First-principles data

formula  symmetry  functional  ΔEf [eV/atom]  lab value
Os1 Si1 Ti1  Ima2  r²SCAN  -0.8  -
LN  P2₁/m  r2SCAN+rVV10  -2.8  LiNbO3 (hexagonal, R3c): formation enthalpy = -1365.2 kJ/mol, or -2.8299 eV/atom (298 K)
B2 Co3 Ti1  R-3m  PBE  -0.5  -
ordered Na₀.₈Li₀.₂I  Immm  r2SCAN+rVV10  -1.4  -
α-quartz-type gallium orthoarsenate  P3₁21  r²SCAN  -1.6  formation enthalpy = -240.6 kcal/mol (298 K)
BiO2  C2/c  HSE06+D3  -1.0  -
Li3 Ni2 O6 Ru1  C2  r2SCAN+U  -1.7  -
Na2YTe2Cl  P-3m1  r²SCAN  -1.7  -
Fe1 La1 Na2 O6  P2₁/m  r2SCAN+U  -1.8  -
Ca1 Cu2 S2  Pnnm  r2SCAN+rVV10  -1.1  -
Cl3 H3 N1 P1  P-1  r2SCAN+D4  -0.6  -
B6 Li1 S3  C2/m  PBE  -0.4  -
F3 Li1 Sr1  R-3c  r2SCAN0  -3.9  -
CsVF4  P4/mmm  r2SCAN+U+rVV10  -3.2  -
Ni1 S6 Ta3  P6₃22  r2SCANh  -1.2  -
Ni2Pd4As3  Amm2  r²SCAN  -0.3  -
antifluorite potassium hexabromorhenate(IV)  -  HSE06+D3  -1.2  formation enthalpy = -1036 kJ/mol (solution thermochemistry)
Fe3VO6  C2/m  r2SCAN+U  -1.9  -
Cs1 Fe1 Mn1 N2  I-4m2  r²SCAN  -0.3  -
AlTiO3  R32  PBE  -2.8  -
C4 Cu1 Na1 Sr1  R3m  r²SCAN  0.2  -
Mo1 O6 Sr2 Ti1  I4/m  r2SCANh  -3.0  -
Cr1 Fe1 O3  P2₁/c  r2SCAN+U  -2.0  -
Au1 Lu1 Pb1 Se3  C2/m  rev-vdW-DF2  -0.9  -
Ag1 La1 Rh1 Sn2  P4/nmm  r²SCAN  -0.7  -
Al5 Ga2 Ni6  P4/mmm  r²SCAN  -0.6  -
germanium(IV) sulfide  I-42d  PBE  -0.3  GeS2 (P21/c): formation enthalpy = -125 kJ/mol (at 298 K, by fluorine bomb calorimetry)
Mo3 Na1 S6  P6₃22  r2SCAN+rVV10  -1.0  -
Au2 B1 Ga1 S4  I222  r²SCAN  -0.4  -
Ca2PF  R-3m  r²SCAN  -2.2  -
Be1 Cs1 Nb1 O4  P6₃  r²SCAN  -2.7  -
Cd1 Cl1 F1  P2₁3  BEEF-vdW  -1.7  -